We ran vdW-DF2 on HfZrAl4 (F-43m) and found that its volume is 18.3 Å³/atom.

In the lab, unstrained AgSbS2 (C2/c) shows a volume of 23.17 Å³/atom (diffraction). We ran r2SCAN meta-GGA on monoclinic AgSbS<sub>2</sub> (C2/c) (-2.4% biaxial strain in the (100) plane) and found that its volume is 23.6 Å³/atom.

We ran PET-OMAD-S (machine-learned potential) on In<sub>3</sub>AlSb<sub>4</sub> (Amm2) and found that its volume is 33.1 Å³/atom.

When NpAsS (P4/nmm) (+1.5% biaxial strain in the (001) plane) is calculated with DFT (PBEsol), the volume is 19.5 Å³/atom.

When FeAlGe (I4mm) is calculated with SCAN, the volume is 12.9 Å³/atom.

We ran r2SCAN meta-GGA on Pb2SnZnS4 (Pm) (at 4 GPa) and found that its volume is 24.9 Å³/atom.

We ran r2SCAN meta-GGA on Co<sub>3</sub>Ag<sub>3</sub>Sn<sub>2</sub> (P-4m2) (remark: doubtful) and found that its volume is 16.2 Å³/atom.

We ran PET-OMat-S+D3(BJ) (machine-learned potential) on SiH<sub>3</sub>F (P2<sub>1</sub>/c) and found that its volume is 13.4 Å³/atom.

When C<sub>6</sub>H<sub>4</sub>F<sub>4</sub>Br<sub>2</sub>P<sub>2</sub> (P-1) (at 4.5 GPa) is calculated with PET-OMAD-S+D3(BJ) (machine-learned potential), the volume is 11.9 Å³/atom.

We ran r2SCAN meta-GGA on La<sub>6</sub>Co<sub>2</sub>Pd (P-31c) and found that its volume is 33.0 Å³/atom.

When Ni<sub>4</sub>Rh (I4/m) is calculated with optPBE-vdW, the volume is 11.8 Å³/atom.

We ran DFT (PBEsol) on W<sub>2</sub>Ru<sub>3</sub>Ni (Cm) (+2.4% biaxial strain in the (100) plane) and found that its volume is 14.2 Å³/atom.